First-principles data

crystal  symmetry  case  experiment  functional  remark  result
Ca-Cu-In compound CaCu4In  F-43m  +1.5% uniaxial strain along [001]  -  r²SCAN+D3(BJ)  -  calculated band gap 0.0 eV
InTeS  Cmcm  at 3 GPa  -  HSE06  -  calculated band gap 0.0 eV
Hg3ZnS2Te2  Pmm2  -2.4% biaxial strain in the (001) plane  -  Stillinger-Weber (force field)  -  lowest optical phonon at the zone centre (negative if imaginary) 38.92 cm⁻¹
Pd-Au-In-Sn compound Pd3AuInSn  P3m1  -  -  N12  -  calculated band gap 0.0 eV
barium titanium vanadium oxide BaTiV2O8  P-3m1  on the lattice of BaHfV2O8  -  HSE06  -  calculated band gap 3.7 eV
V-Cu compound V3Cu  Cmmm  -  -  PBEsol+DMFT  -  largest lasting moment of a d shell in the paramagnet 0.242 μB; largest instantaneous moment of a d shell 1.918 μB; mass enhancement of the quasiparticles 1.271
Ba-Sr-Pt-Ga compound BaSrPtGa  R3m  -  -  r2SCAN  -  formation energy -0.7 eV/atom
cobalt monogermanide (CoGe)  Pnma  -3% biaxial strain in the (010) plane  -  PET-OMAD-S (machine-learned potential)  -  volume 13 Å³/atom
BaPd2Sn2  C2/m  -  -  r2SCAN  without LO-TO splitting  highest zone-center phonon frequency 178 cm-1
Sr2Ca4TeSe5  C2  +2.25% shear strain between [100] and [010]  -  evGW0@r²SCAN  -  calculated band gap 3.7 eV
yavapaiite-type BaGeP2O8  C2/m  -  -  PBEsol  -  formation energy -2.5 eV/atom
TaW3Se7Te  P3m1  -  -  LDA  doubtful: it includes the strain energy of another functional's geometry  formation energy -0.6 eV/atom
In4GeO8  C2/m  -  -  LDA  doubtful: it includes the strain energy of another functional's geometry  formation energy -1.8 eV/atom
Ti-Cr-Ni-Al compound TiCrNiAl  F-43m  -  -  OFR2  -  net magnetic moment 1.2 μB/atom
Sr2AsCl  R-3m  -  -  SevenNet-l3i5 (machine-learned potential)  -  lowest optical phonon at the zone centre (negative if imaginary) 69.15 cm⁻¹
tantalum tungsten boride Ta2WB6  R-3m  -  -  PBEsol  -  transverse speed of sound in a polycrystal 3.827 km/s; elastic Debye temperature 610.5 K
CuC2NH2Br  P-1  -2.4% biaxial strain in the (010) plane  unstrained CuC2NH2Br (P-1): volume 13.89 Å³/atom (120 K, diffraction)  r²SCAN+D3(BJ)  -  volume 13 Å³/atom
Ti-In-Zn compound Ti2InZn  P4/mmm  -  -  HSE06  -  calculated band gap 0.0 eV
ordered Hf0.5Zr0.5Li  P4mm  on the lattice of HfZrAg2  -  rev-vdW-DF2  -  calculated band gap 0.0 eV
Zn2HgSe2Te  Cm  +2.25% shear strain between [100] and [010]  -  LDA  -  energy relative to the unstrained cell 0.845 meV/atom; shear stress 0.501 GPa
Mg5Se2Te3  I-4m2  -  -  PET-OMAD-S (machine-learned potential)  -  shear modulus (Hill average) 11.74 GPa; Young's modulus (Hill average) 31.98 GPa; elastic constant C11 59.09 GPa; elastic constant C12 24.94 GPa; elastic constant C13 34.25 GPa; elastic constant C33 43.51 GPa
ordered CaSe0.8Te0.2  I4/m  -3% biaxial strain in the (001) plane  -  r²SCAN+D3(BJ)-ATM  -  calculated smallest direct gap 2.740 eV
L12 Fe3Ge  -  -0.8% biaxial strain in the (001) plane  -  SevenNet-l3i5 (machine-learned potential)  without LO-TO splitting  highest zone-center phonon frequency 199 cm-1
Mg2Si2PSb3  C2  -  -  OFR2  -  mean electron effective mass 0.29 m_e
GeBi2STe3  R3m  -  -  rev-vdW-DF2  -  volume 32 Å³/atom
hafnium zirconium molybdenum nitride HfZr3Mo4N4  I4mm  -  -  MACE-MPA-0 (machine-learned potential)  -  elastic constant C44 91.90 GPa; Poisson's ratio (Hill average) 0.308; longitudinal speed of sound in a polycrystal 6.904 km/s; transverse speed of sound in a polycrystal 3.636 km/s; elastic Debye temperature 508.0 K
Ca4NPTe  Cmcm  -  -  PBEsol  doubtful  mean electronic relative permittivity 8.054; long-wavelength refractive index (mean over directions) 2.838
Pt2Ni2GeSi  P4mm  -  -  PBEsol  -  phonon-limited resistivity at 300 K 11 μΩ cm
Ta5V  Cmmm  +2.25% biaxial strain in the (010) plane  -  r2SCAN  -  lowest optical phonon at the zone centre (negative if imaginary) 78.07 cm⁻¹
Ca-Au-Al compound CaAuAl  P-62m  -  -  PET-MAD-S 1.6 (machine-learned potential)  -  lowest optical phonon at the zone centre (negative if imaginary) 55.38 cm⁻¹
V-Pb compound V2Pb  I4/mmm  -  -  PET-OMat-S (machine-learned potential)  -  volume 17 Å³/atom
Ca3GeO  Imma  -  -  PBEsol  -  highest zone-centre vibration of the computed cell 380.6 cm⁻¹